| Formula | Symmetry | measured | Functional | Result |
|---|---|---|---|---|
| F8 S1 Si1 | R3m | - | the Bethe-Salpeter equation for an X-ray absorption spectrum (on r2SCAN's bands) | cross-section at the first peak of the S K edge by the Bethe-Salpeter equation 1.49 Mb |
| Mo2 O11 V2 | P-1 | - | r2SCAN+U | bulk modulus 83 GPa |
| ordered HfTe0.5SeS0.5 | P2/m | - | r2SCAN | formation energy -1.48 eV per atom |
| silver niobate | R3c | AgNbO3 (Pbcm): static permittivity 120 (powder, dielectric measurement at 1 MHz) | HSE06 | static dielectric constant 40.8 |